Simulation summary

compound, space group, experiment, theory, result
Zn₂CdCaS₄, I4̄2m, -, r²SCAN, calculated smallest direct gap 2.48 eV
Mg₅BaO₆, C2/m, -, HSE, calculated smallest direct gap 5.27 eV
SnHgS₃, C222₁, -, HSE, calculated smallest direct gap 2.06 eV
AlGaTe₃, Cc, -, r²SCAN, calculated smallest direct gap 1.38 eV
ZnYAsO, P4/nmm, band gap 1.9 eV (optical), HSE, calculated smallest direct gap 1.81 eV; calculated energy gap including spin-orbit interaction 1.71 eV; theoretical density 5.89 g/cm^3; energy above the lowest-energy combination of other phases -15 meV per atom
alpha-KNO3, Pnma, -, HSE, calculated smallest direct gap 4.96 eV
TiHf₂O₆, C2/c, -, HSE, calculated smallest direct gap 4.87 eV
K₂AsS₃, P2₁/c, -, HSE, calculated smallest direct gap 3.05 eV